Relaxed structures from a DFT study of AlP (F-43m) with Si on 3.12% of the Al sites (7.6×10²⁰ cm⁻³); periodic array of neutral dopants, at the undoped r2SCAN lattice

They can include metastable forms, forms that only their symmetry keeps from distorting, and reference structures, such as a clean host or a free molecule. Many lattices were held, and may come from another functional.

A doped cell (31 Al, 32 P and 1 Si atoms), relaxed in r2SCAN on the undoped crystal's lattice:
64
Lattice="10.9567 0 0 0 10.9567 0 0 0 10.9567" pbc="T T T"
Si 10.954 -0.001 0.003
Al 8.219 2.735 0.027
Al 5.477 5.476 0.004
Al 10.955 5.477 0.003
Al 2.735 8.218 0.027
Al 5.477 10.955 0.002
P 1.323 1.322 1.327
P 9.632 9.631 1.326
P 6.841 1.368 1.373
P 4.096 4.095 1.369
P 9.585 4.113 1.373
P 1.369 6.841 1.373
P 6.858 6.857 1.37
P 4.113 9.585 1.373
Al 8.219 0.022 2.739
Al 5.473 2.739 2.744
Al 10.931 2.735 2.739
Al 2.74 5.472 2.744
Al 8.213 5.48 2.745
Al 0.023 8.218 2.74
Al 5.48 8.213 2.745
Al 2.736 10.931 2.74
P 4.097 1.365 4.101
P 9.586 1.368 4.117
P 1.365 4.095 4.1
P 6.845 4.107 4.112
P 4.107 6.845 4.112
P 9.588 6.857 4.1
P 1.369 9.585 4.117
P 6.858 9.588 4.1
Al 2.74 2.74 5.477
Al 8.214 2.739 5.485
Al 5.477 5.476 5.481
Al 10.954 5.476 5.481
Al 2.74 8.213 5.485
Al 8.213 8.212 5.478
Al 5.477 10.954 5.481
Al 10.956 10.954 5.481
P 1.369 1.368 6.845
P 9.585 9.584 6.845
P 6.857 1.365 6.861
P 4.108 4.107 6.85
P 9.588 4.096 6.862
P 6.846 6.845 6.851
P 1.365 6.857 6.861
P 4.096 9.588 6.862
Al 2.735 0.023 8.223
Al 0.023 2.735 8.222
Al 5.481 2.74 8.218
Al 2.74 5.481 8.218
Al 8.214 5.473 8.218
Al 5.473 8.213 8.218
Al 10.931 8.218 8.222
Al 8.218 10.93 8.222
P 9.631 1.322 9.634
P 4.113 1.369 9.589
P 1.369 4.113 9.589
P 6.858 4.096 9.593
P 9.585 6.841 9.589
P 4.096 6.857 9.593
P 1.322 9.632 9.636
P 6.841 9.585 9.589
Al 2.735 2.735 10.935
Al 8.218 8.218 10.935
